Simulation summary

We ran r2SCAN on FeCrO3 [R-3] and found that its volume is 9.8 Å³ per atom. We ran r2SCAN on Cu2GaSiPS3 [Pmn21] and found that its energy of formation is -0.51 eV per atom. We ran r²SCAN+D4 on P2NBr7 [Amm2] and found that its net moment is 0.00 μB per atom. We ran r2SCAN on CrCoB8 [P21212] and found that its volume is 7.3 Å³ per atom. When CuGaF6 [P321] is calculated with PBE, the net moment is 0.00 μB per atom. When Na2Mn5As4 [I-42m] is calculated with r²SCAN+rVV10, the net moment is 0.45 μB per atom. In experiments on PbWO4 (I41/a), the static permittivity is 21.4 (ceramic, microwave frequency). We ran r2SCAN on scheelite-type lead tungstate [I41/a] and found that its static permittivity is 23.9. When sulvanite-type Cu3TaS4 [P-43m] is calculated with r2SCAN, the electronic permittivity by r2SCAN is 5.97. We ran r²SCAN+rVV10 on Rb2CuInI6 [R3] and found that its density is 4.65 g/cm³, its energy above competing phases is 48 meV/atom and its cohesive energy is 2.64 eV/atom. We ran r2SCAN on cesium platinide [P63/mmc] (no spin) and found that its energy of formation is -0.08 eV per atom. We ran r²SCAN+U on Li2AlCrO4 [P2/c] and found that its volume is 8.4 Å³ per atom. We ran HSE06 on yellow-phase cesium tin iodide and found that its theoretical least direct gap is 2.76 eV. Experiment gives AgInSe2 (I-42d) a formation enthalpy of -241.8 kJ/mol. When AgInSe2 [R-3m] is calculated with PBE, the energy of formation is -0.32 eV per atom. We ran r²SCAN+rVV10 on half-Heusler YPdSb [F-43m] and found that its volume is 23.4 Å³ per atom. We ran HSE06 on OsSbAs [P212121] and found that its theoretical least direct gap is 1.47 eV. When antifluorite beryllium carbide is calculated with r²SCAN+rVV10 (remark: without LO-TO splitting), the top optical phonon is 713 cm⁻¹. We ran r2SCAN on Ba2InGaO5 [Imma] and found that its net moment is 0.00 μB per atom. When NiPtAl3 [P-3m1] is calculated with r2SCAN, the energy above competing phases is 71 meV/atom, the cohesive energy is 5.01 eV/atom and the states at Fermi level is 0.35 per eV per atom. When KCu2F6 [I41/amd] is calculated with r2SCAN, the energy of formation is -2.09 eV per atom. Measurements on LaSeF (P4/nmm) find a band gap of 2.2 eV. We ran PBE on tetragonal lanthanum fluoride selenide and found that its theoretical least direct gap is 1.22 eV. When NaCaAs [P4/nmm] is calculated with PBE, the net moment is 0.00 μB per atom. When Cs2BaEuBr6 [P21/c] is calculated with PBE, the largest atomic moment is 6.88 μB, the magnetisation is 0.18 T and the lead of parallel spins over the best other order is 0.0 meV per magnetic atom. We ran HSE06 on LiBaBr3 [Ama2] and found that its theoretical least direct gap is 5.53 eV. When Li3Fe2O5 [P-1] is calculated with r²SCAN+U (remark: the magnetic order is undecided), the net moment is 0.10 μB per atom.